Calculated properties

Zr-Ti-W compound ZrTiW$_4$ (space group No. 216) by HSE -> calculated VBM–CBM gap 0.00 eV
Ni-Pt-Sn compound NiPtSn$_2$ (space group No. 164) by LDA -> calculated VBM–CBM gap 0.00 eV
cesium rubidium sulfide Cs$_3$RbS$_2$ (space group No. 115), at 0.5 GPa by PBE0-1/3 -> calculated VBM–CBM gap 4.08 eV
In$_7$PSb$_6$ (space group No. 119) by HSE -> calculated VBM–CBM gap 0.29 eV
hexagonal diamond Si (space group P63/mmc), +1% uniaxial strain along [0001], other dimensions held by r²SCAN -> calculated VBM–CBM gap 0.67 eV; vs measured: unstrained Si (4-layer polytype, P63/mmc): band gap 1.2 eV (optical transmission)
AlGaBSb$_3$ (space group No. 20) by r²SCAN -> calculated VBM–CBM gap 0.76 eV
CuSe$_2$O$_5$ (space group No. 15) by HISS (remark: not the ground state) -> calculated VBM–CBM gap 3.99 eV
SrCO$_3$ (space group No. 44), using the BaCO$_3$ cell parameters by WC -> calculated VBM–CBM gap 3.98 eV
Be$_2$Si$_2$PAs$_3$ (space group No. 5) by r²SCAN -> calculated VBM–CBM gap 1.26 eV
indium aluminum phosphide In$_3$AlP$_4$ (space group No. 121) by r²SCAN -> calculated VBM–CBM gap 1.66 eV; vs measured: In3AlP4 (alloy, P63mc): band gap 2.05 eV (nanostructure, 300 K, cathodoluminescence)
tin telluride SnTe (space group No. 194) by r²SCAN -> calculated VBM–CBM gap 0.00 eV; vs measured: SnTe (NaCl type, Fm-3m): band gap 0.18 eV (300 K)
BiSrRaAsO$_6$ (space group No. 146), using the BaSrBiAsO$_6$ cell parameters by r²SCAN -> calculated VBM–CBM gap 2.13 eV
TaCo2Al (space group P4/mmm) by r²SCAN -> calculated VBM–CBM gap 0.00 eV
hexagonal NbB$_2$, biaxially strained by +1.6% in the (10$\bar{1}$0) plane by PBEsol+SOC -> calculated VBM–CBM gap 0.00 eV; vs measured: unstrained NbB2 (P6/mmm): band gap 0 eV (a metal, no gap)
ilmenite-type LiNbO3 (space group R-3), -2% biaxial strain in the (11-20) plane by HSE -> calculated VBM–CBM gap 5.47 eV; vs measured: LiNbO3 (R3c): optical gap 3.72 eV (single crystal, undoped)
Cd3ZnSe3Te (space group P3m1) by LDA -> calculated VBM–CBM gap 0.44 eV
CoInSn4 (space group P4/mmm) by HSE -> calculated VBM–CBM gap 0.00 eV
Ta-Au compound Ta$_4$Au (space group No. 87), biaxially strained by -1% in the (110) plane by HISS -> calculated VBM–CBM gap 0.00 eV
strontium iridium boride SrIr$_3$B$_2$ (space group No. 191) by HSE -> calculated VBM–CBM gap 0.00 eV
Ca$_2$MgSbBi (space group No. 36) by MS-B86bl -> calculated VBM–CBM gap 0.50 eV
Ni-Au-Ga compound Ni$_2$AuGa (space group No. 123), biaxially strained by -2.4% in the (001) plane by r²SCAN -> calculated VBM–CBM gap 0.00 eV
lanthanum iron silicide LaFeSi$_3$ (space group No. 42) by r2SCAN+SOC -> calculated VBM–CBM gap 0.00 eV
zirconium aluminum nitride Zr$_2$AlN (space group No. 166) by r2SCAN+rVV10 -> calculated VBM–CBM gap 0.00 eV
iridium oxide IrO$_2$ (space group No. 136), uniaxial strain ∥ [110]: +2%, transverse dimensions constant by HSE -> calculated VBM–CBM gap 0.00 eV; vs measured: unstrained IrO2 (rutile, P42/mnm): band gap 0 eV (metallic, no gap)